Computed values

[PBEsol] MnTe2 [Pa-3]: average volume per atom = 20.6 Å^3/atom
[optB88-vdW] CaPbMo2O8 [I-4], substitutional Ta impurity at the Mo site (Ta_Mo) (site 1 of 2), substitution level 1/4: calculated largest spacing between adjacent energy levels near the Fermi level = 1.919 eV, calculated HOMO-LUMO energy gap ΔEHL = 0.000 eV
[PBE] HfNI, substitutional Se impurity at the I site (Se_I) in a sheet, substitution level 1/8 (remark: doubtful): total spin magnetic moment of the cell = 0.245 μ_B, maximum spin magnetic moment on a single atom = 0.038 μ_B
[r2SCAN+SOC] TiTaAl4(010) surface [Amm2], 7.9 Å thick film (remark: doubtful: it includes the strain energy of another functional's geometry): surface energy = 1.94 J/m²
[PBE] ordered ZnS0.5Se0.5 [P3m1], substitutional Mg impurity at the Zn site (Mg_Zn) (next to 3 S and 1 Se), biaxial ε∥ = +3% on (0001), doping level 1/18: lattice parameter along the a axis = 4.067 angstrom, lattice parameter c = 6.396 angstrom, ⟨d⟩ from the doped site to its 4 NNs = 2.537 angstrom, change in average atomic volume = 0.219 %
[r2SCAN] ordered Ta0.8Nb0.2N [P-6m2], neutral missing Ta atom (v_Ta) (site 2 of 2), simulation box of 40 atoms: average outward movement of the atoms coordinating the defect site = 0.070 angstrom, greatest distance moved by any host atom = 0.155 angstrom
[r2SCAN] ZnCd2Hg3S3Te3 [Cm]: average volume per atom = 29.3 Å^3/atom
[PBEsol] moissanite-6H (SiC), substitutional B impurity at the C site (B_C) (site 2 of 3), substitution level 1/24: lattice parameter along the a axis = 3.085 angstrom, lattice parameter c = 15.20 angstrom, ⟨d⟩ from the doped site to its 4 NNs = 1.946 angstrom, change in average atomic volume = 0.905 %
[PBE] PtInGa [F-43m]: average volume per atom = 20.5 Å^3/atom
[PBEsol] LaPd5 [P6/mmm]: DOS near EF (about ±0.4 eV) = 0.728 states/eV per atom
[HSE06] ordered GeS0.5Se0.5 [Pmc21], free-standing 2D crystal, layer count 2: calculated Eg (direct) = 1.883 eV; vs experiment: bulk GeS0.5Se0.5 (alloy, Pnma): smallest direct gap = 1.38 eV (polarised absorption and photoreflectance)
[PBE] ordered CdS0.75Se0.25 [R3m], substitutional N impurity at the S site (N_S) (site 3 of 3), substitution level 1/12 (remark: doubtful): total spin magnetic moment of the cell = 0.456 μ_B, maximum spin magnetic moment on a single atom = 0.067 μ_B
[PBE+D4] ordered In0.5Ga0.5N(11-20) surface [P3m1], 5.0 Å thick film: EA = 4.61 eV
[r2SCAN] TiTaNbAl9 [Fmm2]: lattice parameter along the a axis = 5.413 angstrom, b = 8.555 angstrom, lattice parameter c = 16.23 angstrom
[MACE-MPA-0 (machine-learned potential)] Y2PBr2Cl [P4/mmm]: average volume per atom = 29.3 Å^3/atom
[LDA] ordered W0.5Mo0.5O3 [Pmn21], free-standing 2D crystal, 1 monolayer (remark: doubtful: it includes the strain energy of another functional's geometry): E_form = -2.29 eV atom⁻¹
[PBE] ordered Hf0.5Ti0.5O2 [Cm], substitutional Nb impurity at the Ti site (Nb_Ti) (6-fold site), substitution level 1/8: ΔE_sub = 1.38 eV
[PBE] diaspore (HAlO2) [Pnma]: average volume per atom = 7.6 Å^3/atom; vs experiment: volume = 7.38 Å³/atom (diffraction)
[LDA] NaYF4, (11-20)-cut slab, ≈8-Å-thick layer, film plane {110} in the underlying cubic frame: ionization potential (IP) = 7.72 eV
[r2SCAN] TaW2N3 [R32], neutral missing N atom (v_N), simulation box of 24 atoms: DOS near EF (about ±0.4 eV) = 0.335 states/eV per atom
[PBEsol+D3] SnO [Pmn21], free-standing 2D crystal, 1 monolayer (remark: doubtful: it relaxed to a cell whose proportions differ from the given one's by over 8%): cleavage energy Ecl = 0.54 J/m²
[PBEsol] CdSnSb2 [R3m], substitutional Ga impurity at the Cd site (Ga_Cd), substitution level 1/7: ΔE_sub = -0.32 eV
[PBE] CaTi2O5(010) surface [Pmmn], 5.9 Å thick film: average nearest-neighbor distance ⟨dNN⟩ = 1.885 angstrom, slab thickness between the outermost nuclei = 4.406 angstrom, closest atom–atom distance = 1.723 angstrom
[LDA] YScN2 [Pmmn]: K0 = 200 GPa